Simulation summary

tetragonal SnZr3 [P4/mmm, No. 123], no spin / DFT-r2SCAN / volume per atom: 23.0 Å^3/atom [measured: SnZr3 (Pm-3n): volume = 22.31 Å³/atom (diffraction)]
monoclinic YAsF14B2 [P21/m, No. 11] / DFT-r2SCAN / volume per atom: 11.9 Å^3/atom
emplectite (CuBiS2) / r2SCAN+rVV10 / volume per atom: 21.6 Å^3/atom [measured: volume = 21.81 Å³/atom (diffraction)]
tetragonal HfYSb [P4/nmm, No. 129] / DFT-r2SCAN / volume per atom: 25.0 Å^3/atom